Computed values

[LC-ωPBE] ZrGeTe4 (Cmc21), on the r2SCAN+rVV10 structure: theoretical band gap Eg = 4.7 eV [expt.: band gap = 0.5 eV (photoresponse onset)]
[DD-r2SCANH with spin-orbit coupling] monoclinic CdP4 (cadmium tetraphosphide) (P21/c), geometry optimized with r2SCAN: theoretical band gap Eg = 1.0 eV [expt.: band gap = 0.91 eV]